Computed values

Q: What does PET-OMat-S (machine-learned potential) give for tetragonal Ga2InN4Y (No. 82) (-3.6% biaxial strain in the (001) plane)?
A: The volume is 13.9 Å³ per atom.

Q: What does PET-MAD-S 1.6 (machine-learned potential) give for tetragonal Ca3N6W2 (No. 139) (-2.4% biaxial strain in the (001) plane)?
A: The volume is 13.1 Å³ per atom.

Q: What does AM05 give for pyrochlore Lu2Hf2O7 (Fd-3m)?
A: The volume is 12.5 Å³ per atom.

Task: estimate the PET-OMAD-S (machine-learned potential) result for cubic Ag3Mg4PtSb4 (No. 215).
Answer: volume 22.0 Å³ per atom

Q: What does HSE06 hybrid DFT give for rhombohedral ordered Ga0.8Al0.2As0.6Sb0.4 (No. 160) (+1.2% biaxial strain in the (10-10) plane)?
A: The volume is 25.7 Å³ per atom.

Q: What does WC give for CrB-type BV (-2.4% uniaxial strain along [010])?
A: The volume is 8.8 Å³ per atom.
Measurements on unstrained BV (Cmcm) find a volume of 9.43 Å³/atom (diffraction).

Q: What does WC give for rhombohedral AuCuLaMg (No. 160)?
A: The volume is 21.6 Å³ per atom.

Task: estimate the rVV10 result for monoclinic BiS2 (No. 4).
Answer: volume 25.0 Å³ per atom

Task: estimate the SCAN result for SnGe (P63mc) (+1% uniaxial strain along [0001]).
Answer: volume 29.0 Å³ per atom

Q: What does sX-LDA give for hexagonal Au2Ta (No. 191)?
A: The volume is 16.7 Å³ per atom.

Q: What does PET-OMAD-S (machine-learned potential) give for SrPdSi3 (I4mm)?
A: The volume is 18.2 Å³ per atom.

Q: What does SevenNet-0 (machine-learned potential) give for rhombohedral B2BaLuO6 (No. 148)?
A: The volume is 14.3 Å³ per atom.

Task: estimate the r2SCAN meta-GGA result for monoclinic CI2N2Sr2 (No. 12).
Answer: volume 29.3 Å³ per atom

Q: What does r2SCAN meta-GGA give for monoclinic ordered BeZn0.5Cd0.5Se2 (No. 6)?
A: The volume is 21.0 Å³ per atom.

Task: estimate the vdW-DF3-opt1 result for monoclinic N3Ta2V4 (No. 12).
Answer: volume 11.3 Å³ per atom

Task: estimate the DFT (PBEsol) result for hexagonal CsS (No. 187).
Answer: volume 37.2 Å³ per atom
In experiments on CsS (Immm), the volume is 43.97 Å³/atom (diffraction).

Task: estimate the optB88-vdW result for tetragonal AuIrSn4 (No. 123).
Answer: volume 24.0 Å³ per atom

Q: What does rVV10 give for β-HfNBr (R-3m)?
A: The volume is 18.8 Å³ per atom.
When HfNBr (Pmmn) is measured, the volume is 21.12 Å³/atom (diffraction).

Q: What does r2SCANh give for cubic LuN (No. 216)?
A: The volume is 16.9 Å³ per atom.
In the lab, LuN (Fm-3m) shows a volume of 13.53 Å³/atom (diffraction).

Q: What does HSE03 give for monoclinic ordered Pd4Sn0.5Ge0.5 (No. 12)?
A: The volume is 16.7 Å³ per atom.

Q: What does MACE-MPA-0 (machine-learned potential) give for orthorhombic GaMgPdPt (No. 47)?
A: The volume is 15.2 Å³ per atom.

Q: What does DFT-LDA give for 3R graphite (C) (-0.8% biaxial strain in the (0001) plane)?
A: The volume is 8.5 Å³ per atom.
Measurements on unstrained C (R-3m) find a volume of 8.74 Å³/atom (diffraction).

Q: What does r2SCAN+D3(BJ) give for orthorhombic BiLa4O4Sb (No. 65)?
A: The volume is 23.0 Å³ per atom.

Q: What does OFR2 give for rhombohedral GeSbSc2 (No. 166)?
A: The volume is 22.6 Å³ per atom.

Task: estimate the HSE06 hybrid DFT result for Nb8NiRu3 (C2/m).
Answer: volume 16.2 Å³ per atom

Q: What does EAM (force field) give for tetragonal Au3Pt (No. 123)?
A: The volume is 16.5 Å³ per atom.

Q: What does DFT (PBEsol) give for Au3Zn (Cmmm)?
A: The volume is 16.4 Å³ per atom.
When Au3Zn (Cmce) is measured, the volume is 16.26 Å³/atom (diffraction).

Task: estimate the HSE06 hybrid DFT result for monoclinic ordered In0.25Ga0.75N (No. 6).
Answer: volume 12.3 Å³ per atom

Q: What does DFT (PBEsol) give for monoclinic ordered FrCs0.5K1.5Br3 (No. 12)?
A: The volume is 41.4 Å³ per atom.

Task: estimate the r2SCAN meta-GGA result for orthorhombic LaNi2OP (No. 63).
Answer: volume 13.7 Å³ per atom

Q: What does HSE06 hybrid DFT give for tetragonal LaMg3Sc2 (No. 123)?
A: The volume is 25.9 Å³ per atom.

Q: What does optB88-vdW give for Sn2TaS3Te3 (P3m1)?
A: The volume is 26.9 Å³ per atom.